With hybrid DFT (HSE06), we obtain for Ru substituting for In (Ru(In)) in B2 PdIn (1-in-16 replacement) a substitutional energy of 2.4 eV.

Calculations on a (110)-oriented surface of Sr3PbTe4 in P4/mmm, No. 123 (16.4 Å thick film) with DFT (r2SCAN) yield a γ_surf of 0.3 J m⁻².

With DFT (r2SCAN), we obtain for a neutral Pd-on-Bi antisite defect (Pd(Bi)) (4-fold site) in Sr2Pd4GeBi3 in P-4m2, No. 115 (30-atom cell, μi = μi(pure element)) a ΔEf of 0.4 eV.

With r²SCAN+rVV10, we obtain for a neutral H interstitial defect (H(i)) in Fe5Ga3 in Cmmm, No. 65 (supercell of 32 atoms) a D(E) averaged from about 0.4 eV below to about 0.4 eV above EF of 0.476 states/eV per atom, a spin polarization near EF of -36.89 %, a total spin moment ms of the cell of 51.69 μB and a max. atomic spin moment ms of 2.781 μB.

Calculations on a (10-10)-oriented surface of Hf2TiAl3 in P6_3/mmc, No. 194 (4.6 Å thick film) with hybrid DFT (HSE06) yield a theoretical VBM–CBM gap of 0.0 eV.

With SOGGA, we obtain for a (11-20)-oriented surface of NaYTl2Cl6 in R-3, No. 148 (15.0 Å thick film) an ionization potential of 6.8 eV.

With r²SCAN+SOC, we obtain for a (11-20)-oriented surface of Y2SnC in P6_3/mmc, No. 194 (9.0 Å thick film) a D(E) averaged from about 0.2 eV below to about 0.2 eV above EF of 0.326 states/eV per atom.

Calculations on a neutral vacant La site (Va(La)) (12-fold site) in La6RhSn2 in P31m, No. 157 (27-atom cell, μi = μi(pure element)) with PET-OMat-S (machine-learned potential) (remark: doubtful: it relaxed to a cell whose proportions differ from the given one's by over 8%) yield a ΔEf of 1.3 eV.

Calculations on a neutral vacant Zr site (Va(Zr)) (site 4 of 4) in ordered Zr0.625Ti0.375N in Cmm2, No. 35 (supercell of 32 atoms) with DFT (r2SCAN) yield a D(E) averaged from about 0.4 eV below to about 0.4 eV above EF of 0.340 states/eV per atom.

Calculations on a neutral vacant Ge site (Va(Ge)) (next to 2 Ge, 2 Mo, 3 Si and 3 W) in W2MoGe3Si3 in Cm, No. 8 (supercell of 27 atoms) with optB88-vdW yield a D(E) averaged from about 0.4 eV below to about 0.4 eV above EF of 0.349 states/eV per atom.

Calculations on a (11-20)-oriented surface of Ni2AgAl3 in P3m1, No. 156 (5.6 Å thick film) with DFT (r2SCAN) yield a γ_surf of 1.4 J m⁻².

Calculations on Cl substituting for S (Cl(S)) (3-fold site) in a sheet of ZrS3 (16.7% Cl doping) with hybrid DFT (HSE06) yield a theoretical energy of the lowest unoccupied state relative to the highest occupied state of 0.000 eV.

With DFT (r2SCAN), we obtain for Y2FeCo3Si4 in P-4m2, No. 115 an a-axis lattice constant of 3.881 Å and a c-axis lattice parameter of 9.630 Å.

Calculations on Li2AgAsSe2S2 in Fmm2, No. 42 with MVS yield an orientationally averaged effective hole mass (harmonic average) of 1.291 m0.

With PET-MAD-S 1.6 (machine-learned potential), we obtain for the (11-20) surface of Mg2Au4AgAl in R-3m (9.1 Å film) a γ_surf of 0.9 J m⁻².

Calculations on ZrNb2C3 in Immm, No. 71 with DFT (r2SCAN) yield an a-axis lattice constant of 3.219 Å, a cell parameter along the b axis of 4.553 Å and a c-axis lattice parameter of 9.654 Å.

Calculations on Au substituting for Cu (Au(Cu)) (next to 7 La and 2 Ru) in La4RuCu3 in Pmm2, No. 25 (1-in-12 replacement) with hybrid DFT (HSE06) yield a substitutional energy of -1.3 eV.

Calculations on BaCaCu2Si2 in P-3m1, No. 164 with DFT (r2SCAN) yield a D(E) averaged from about 0.4 eV below to about 0.4 eV above EF of 0.557 states/eV per atom.

Calculations on Sr4SnP in P4/mmm, No. 123 with WC yield a D(E) averaged from about 0.2 eV below to about 0.2 eV above EF of 0.465 states/eV per atom.

Calculations on Sc2HfS4 in Cmmm with r²SCAN+SOC yield a D(E) averaged from about 0.4 eV below to about 0.4 eV above EF of 0.421 states/eV per atom.

In experiments on LaS2 (Pnma), a = 8.131, b = 16.34, c = 4.142 Å (diffraction, on the paper's own axes). In experiments on LaS2 (phase not stated), the density is 4.77 g/cm³ (pycnometry). With hybrid DFT (HSE06), we obtain for LaS2 in Pnma an a-axis lattice constant of 8.154 Å, a cell parameter along the b axis of 16.35 Å, a c-axis lattice parameter of 4.152 Å, a calculated density of 4.873 g/cm^3, an average nearest-neighbor distance ⟨dNN⟩ of 2.631 Å and a closest atom–atom distance of 2.087 Å.

With HISS, we obtain for Ta10BiSb in C2/m a theoretical VBM–CBM gap of 0.0 eV.

Calculations on a (10-10)-oriented surface of Ru2RhAl3 in P-3m1, No. 164 (18.2 Å thick film) with DFT-LDA yield a work function φ of 4.7 eV.

With r²SCAN-L, we obtain for Zr5TaAsN5 in P1 (middle pair) (remark: doubtful: it includes the strain energy of another functional's geometry) a pair interaction energy E_int (negative values indicate attraction) of -1.117 eV.

With DFT (r2SCAN), we obtain for C substituting for N (C(N)) in Mn2PdN in C2/m, No. 12 (1-in-8 replacement) a D(E) averaged from about 0.4 eV below to about 0.4 eV above EF of 0.415 states/eV per atom, a spin polarization near EF of 3.35 %, a total spin moment ms of the cell of 0.442 μB and a max. atomic spin moment ms of 3.607 μB.

With hybrid DFT (HSE06), we obtain for a neutral vacant O site (Va(O)) (site 3 of 3) in Y3PO3 in P-1, No. 2 (28-atom cell, μi = μi(pure element)) (remark: doubtful: it includes the strain energy of another functional's geometry) a ΔEf of 6.6 eV.

Experimentally, LiO2 (Fm-3m) has a volume of 8.59 Å³/atom (diffraction). With DFT (PBEsol), we obtain for LiO2 in Pbca, No. 61 a V/N of 9 Å³/atom.

With hybrid DFT (HSE06), we obtain for PdAl3 in Pnma, No. 62 a theoretical VBM–CBM gap of 0.0 eV.

Calculations on La substituting for Gd (18-fold site) in Gd2Ni12As7 in P-6 (1 in 4) with DFT (r2SCAN) yield a D(E) averaged from about 0.4 eV below to about 0.4 eV above EF of 0.572 states/eV per atom, a spin polarization near EF of -2.62 %, a total spin moment ms of the cell of 21.47 μB and a max. atomic spin moment ms of 7.111 μB.

With DFT (PBEsol), we obtain for AgTeF6 in P-31c, No. 163 an a-axis lattice constant of 5.730 Å and a c-axis lattice parameter of 10.47 Å.

Calculations on WPtAg in P4/nmm, No. 129 with hybrid DFT (HSE06) yield a D(E) averaged from about 0.4 eV below to about 0.4 eV above EF of 0.333 states/eV per atom.

Calculations on a neutral vacant As site (Va(As)) (next to 2 B and 2 Ga) in Ga3BN2As2 in Cm, No. 8 (supercell of 32 atoms) with DFT-LDA yield a D(E) averaged from about 0.4 eV below to about 0.4 eV above EF of 0.136 states/eV per atom.